DFT results

MACE-MPA-0 (machine-learned potential) predicts that Cs2PdCl4 [P4/mmm] (remark: without LO-TO splitting) has a maximum zone-center phonon frequency (no LO-TO splitting) of 311 cm⁻¹.
DFT-PBEsol predicts that GeSi6 [R3m] ((0001)-plane biaxial strain: -1%) has a directionally averaged hole effective mass (harmonic mean) of 0.210 m0, a strain energy of 2.591 meV atom⁻¹ and an average in-plane stress (tensile positive) of -2.105 GPa.
DFT-r2SCAN predicts that strontium aluminum hafnium oxide (SrAl2HfO6) [R32] (at 16 GPa) has a calculated Eg^dir of 4.571 eV.
DFT-PBEsol gives a 2D sheet of BiSbS3 (remark: doubtful) an electron affinity (EA) of 5.27 eV.
When Si3N4 (P63/m) is measured, the formation enthalpy is -828 kJ/mol (powder, 298.15 K, fluorine combustion calorimetry). revPBE predicts that beta-Si3N4 (initially P63/m) (remark: doubtful: it includes the strain energy of another functional's geometry) has a heat of formation of -0.84 eV/atom.
DFT (LDA) predicts that ordered Hf0.5Zr0.5N [P-3m1] has an atomic volume of 11.4 Å³ per atom.
Experiment gives unstrained CrBr3 (rhombohedral BiI3 type, R-3) an ordered moment of 2.83 μB (for Cr, polarized neutron diffraction). WC predicts that rhombohedral CrBr3 (uniaxially strained by -1.5% along [1-100], zero transverse strain) has a largest local magnetic moment (spin contribution) of 3.081 Bohr magnetons.
DFT-PBE predicts that cobalt hafnium oxide (CoHfO3) [R-3] (remark: doubtful: the gap is so narrow that the bands may be inverted) has a directionally averaged hole effective mass (harmonic mean) of 5.721 m0.
PET-OMat-S (machine-learned potential) predicts that ordered Nb0.25Ta0.75Si [Pmmm] has an atomic volume of 16.0 Å³ per atom.
DFT (LDA) gives GeSi4C4Sn [P3m1] ((0001) plane strained biaxially by +1.5%, remaining dimensions unchanged) (remark: doubtful) a near-Fermi-level density of states (DOS, window half-width ≈ 0.2 eV) of 0.199 states/eV per atom.
DFT-PBEsol predicts that GeSc2Te4 [I-4m2] has a heat of formation of -0.93 eV/atom.
DFT-r2SCAN predicts that TiNbMo4 intermetallic [P2/m] has a cell parameter a of 2.801 Å, a b of 4.454 Å, a lattice parameter c of 7.708 Å, a mass density of 9.059 g/cc, a nearest-neighbor distance averaged over all atoms of 2.707 Å and a β (conventional cell) of 90.03 degrees.